## Zn$_{2}$SiO$_{4}$ (I4/mmm, tetragonal)
PBEsol results
volume: 9.3 Å³ per atom
experiment: Zn2SiO4 (R-3): volume 12.42 Å³/atom (diffraction)

## Nb$_{2}$RuIrO$_{8}$ (Imm2, orthorhombic), +1% biaxial strain in the (001) plane
LDA results
volume: 11.0 Å³ per atom